First-principles data

Crystal	Symmetry	System	observed	Functional	Calculated VBM–CBM gap [eV]
SnSe2O6	P21/c	+2.4% biaxial strain in the (100) plane, other dimensions held	-	PBEsol+D3	3.1
Al2GaP2As	P3m1	at 1 GPa	-	GW (G0W0 from HSE06)	2.2
InPd4Au	P3m1	-	-	LDA	0.0
Al5N2As2Sb	R3m	-	-	r²SCAN	0.0
P2OS2	Cmc2_1	in the As2OS2 lattice	-	HISS	1.7
LaNiGa	C2/m	-	-	PBEsol	0.0
C15 V2Ta	-	-0.8% (111) biaxial strain	unstrained V2Ta (C-15, Fd-3m): band gap 0 eV (a metal, no gap)	r²SCAN+D3(BJ)-ATM	0.0
SnInNi2	P4/mmm	-	-	HSE06	0.0
TiZrSi	I4/mmm	+2.4% (001) biaxial strain, out-of-plane dimension fixed	-	HSE06	0.0
Ga2Co2ZrLa	P-3m1	-	-	HSE06	0.0
Co3NiMn4	Im-3m	-	-	PBEsol	0.0
Sc6S2Se2Te5	C2/m	-	-	HISS	1.4
Rh2Al3	P-3m1	-	-	HSE06	0.0
SnNbSc	P4/nmm	-	-	r²SCAN+D3(BJ)	0.0
Ir2CaAs2	I4/mmm	-	-	r²SCAN	0.0
K2CaCdBiSb	I212121	-	-	HSE06	0.9
Ge3La2S6	R3m	-	-	r²SCAN+rVV10	0.0
Ta6CSb	R-3	-	-	r²SCAN	0.0
ordered Ga0.75Al0.25P0.5Sb0.5	Cmm2	in the Ga3AlP2As2 lattice	-	LDA	0.4
ordered Sn0.25Ge0.75S2	P-4	-	-	LDA	2.1
Y3InN	Pm-3m	-	-	HSE06	0.0
MoHfS3Te	P3m1	in the TiMoS3Te lattice	-	HSE06	0.0
ordered Mg0.125Hg0.25Zn0.625Se	P3m1	-	-	M06-2X	3.7
Al7As4Sb3	R3m	-	Al7As4Sb3 (alloy, F-43m): band gap 1.64 eV (film, photocurrent spectrum)	GAM	0.4
Sn3Si2C	Cm	-	-	HSE06	0.0
ordered Ga0.25Al0.75N	R-3m	-1% (0001) biaxial strain	Ga0.25Al0.75N (alloy, P63mc): band gap 5.2 eV (film, doped, 295 K, photoluminescence)	TPSS	3.4
B1 ZnSe	-	+3% (001) biaxial strain	ZnSe (F-43m): band gap 2.7 eV (p-type)	HSE03	0.0
Ru3As2P10	P1	-	-	HSE06	1.9
PdTeO3	P2_1/m	+1% (001) biaxial strain	-	GW (G0W0 from r²SCAN)	1.9
ScGe2GaSe5	P3m1	-	-	HSE06	0.0
SnCdNa2Br6	R3	-	-	evGW0@r²SCAN	3.9
ordered Sc0.25In0.5Al0.25N	Amm2	at 15 GPa	-	r²SCANh	2.7